Simulation summary

According to rigid-ion Morse (force field), Sr6SiO8 (Fm-3m, no. 225) (remark: without LO-TO splitting) has a highest optical phonon frequency at Γ of 636 1/cm.
According to DFT (PBEsol), Y2Hf2O7 (C2/m, no. 12) has an E_f of -3.51 eV per atom.
According to r2SCAN meta-GGA, CaYPd4Mg2 (P-6m2, no. 187) has a density of states within about 0.2 eV of the Fermi energy of 0.389 states/eV per atom.
According to DD-r2SCANH+SOC, PbV2O6 (C2/m) has a calculated E_gap of 3.58 eV. Measurements on PbV2O6 (Pnma) find a band gap of 2.6 eV.
At the PET-OMat-S (machine-learned potential) level, Hf2SnSiO8 (Cmm2, no. 35) shows a cell volume per atom of 11.4 Å3/atom.
At the HSE06 hybrid DFT level, RbIrS2 (R3m) shows a calculated direct band gap of 2.440 eV.
At the HSE06 hybrid DFT level, AgHg2AlSe4 (I-42m, no. 121) shows a cell volume per atom of 27.1 Å3/atom.
At the HSEsol level, ZrPtIn (P-62m) shows a calculated E_gap of 0.00 eV.
According to PET-OMat-S (machine-learned potential), HfZr5Rh4Cu2 (I4mm, no. 107) ((110) in-plane biaxial strain of +1.5%) (remark: without LO-TO splitting) has a highest optical phonon frequency at Γ of 199 1/cm.
At the r2SCAN+D3(BJ)-ATM level, ZrTiN2 (P-6m2) shows a cell volume per atom of 10.7 Å3/atom.
At the MS-B86bl level, YAuInAl4 (P4/mmm, no. 123) shows a density of states within about 0.2 eV of the Fermi energy of 0.320 states/eV per atom.
According to AM05, Sc6O (P-31m, no. 162) (-4.5% uniaxial deformation along [0001]) has a cell volume per atom of 19.8 Å3/atom.
At the r2SCAN+D3(BJ) level, C2H3AgClN (P21/m, no. 11) (at 3 gigapascals) shows a lowest optical phonon frequency at Γ (imaginary shown as negative) of 33.42 1/cm.
According to HSE06 hybrid DFT, SnFe2I6 (C2/m) has a net magnetic moment μ of 0.89 μ_B/atom.
At the optB88-vdW level, ScAgAl (P-6m2, no. 187) shows a cell volume per atom of 18.9 Å3/atom.
According to DSH, AsS2 (C2, no. 5) has a calculated E_gap of 2.48 eV.
According to MS-B86bl, TaNi (P4/nmm, no. 129) has a cell volume per atom of 14.2 Å3/atom.
At the r2SCAN meta-GGA level, WRu2Ni (P4/mmm, no. 123) (+1% uniaxial deformation along [001]) (remark: without LO-TO splitting) shows a highest optical phonon frequency at Γ of 234 1/cm.
According to DFT (PBEsol), Ag2CdGeS3Se (Cm, no. 8) (remark: doubtful: the gap is so narrow that the bands may be inverted) has an effective mass of electrons of 0.06 m_0.
At the GFN1-xTB (tight binding) level, SnSi3 (P-6m2, no. 187) (-0.5% uniaxial deformation along [0001]) shows a cell volume per atom of 24.2 Å3/atom.
According to DFT (PBEsol), HfCu5Al (P4/mmm, no. 123) has a density of states within about 0.2 eV of the Fermi energy of 0.343 states/eV per atom, an elastic stiffness coefficient c11 of 217.3 GPa, an elastic stiffness coefficient c12 of 43.71 GPa, an elastic stiffness coefficient c13 of 125.0 GPa, an elastic stiffness coefficient c33 of 157.2 GPa and an elastic stiffness coefficient c44 of -3.25 GPa.
According to DFT (PBEsol), Ta5Mo (Cmmm, no. 65) has a cell volume per atom of 17.2 Å3/atom.
At the HSE06 hybrid DFT level, chalcopyrite AgFeSe2 shows a lowest optical phonon frequency at Γ (imaginary shown as negative) of 32.53 1/cm.
According to DFT (PBEsol), Ba3SrHf2Se4S4 (P1, no. 1) has an isotropic shear modulus μ (Hill approximation) of 12.03 GPa, a VRH Young's modulus of 31.90 GPa, a highest zone-center phonon frequency of the computed cell of 370.8 1/cm, a Ba3SrHf2S8–Ba3SrHf2Se8 mixing energy (C2 endmembers as reference) of -5.745 meV/atom, a Voigt-Reuss-Hill Poisson ratio ν_VRH of 0.326 and a polycrystalline longitudinal sound velocity of 3.047 km s⁻¹.
According to revTPSS, NbTi2Ru3 (P4/mmm, no. 123) (with the lattice vectors of ZrTi2Ru3) has a density of states within about 0.2 eV of the Fermi energy of 0.612 states/eV per atom.
At the PET-OMAD-S (machine-learned potential) level, RbZnGaBr6 (P312, no. 149) shows a cell volume per atom of 32.6 Å3/atom.
At the DFT (PBEsol) level, Pb2HgSn3Se6 (C2/m, no. 12) (-3% uniaxial deformation along [010]) (remark: without LO-TO splitting) shows a highest optical phonon frequency at Γ of 149 1/cm.
According to HSE06 hybrid DFT, In4AlAsP4 (R3m, no. 160) has a calculated direct band gap of 1.278 eV.
At the DFT (PBEsol) level, Al5NP3As (R3m, no. 160) (remark: without LO-TO splitting) shows a highest optical phonon frequency at Γ of 680 1/cm.
According to DFT-LDA, KPdO6Br (P312) has a bulk modulus of 69 GPa.
According to HSE06 hybrid DFT, CaPd2P4 (I4/mmm, no. 139) (with the lattice vectors of BaPd2P4) has a lowest optical phonon frequency at Γ (imaginary shown as negative) of 28.00 1/cm.
At the sX-LDA level, CaLaRhPt (Amm2) shows a cell volume per atom of 22.4 Å3/atom.